Computed values

crystal	space group	system	method	remark	result	experiment
trigonal Cu2ThSb2	P-3m1, trigonal	on the lattice of Na2ThSb2	HSE	without LO-TO splitting	highest zone-center phonon 152 cm⁻¹	-
hexagonal diamond Si	-	-2% biaxial strain in the (11-20) plane	CAM-B3LYP	-	volume 19 Å³ per atom	unstrained Si (Fd-3m): volume 20.02 Å³/atom (diffraction)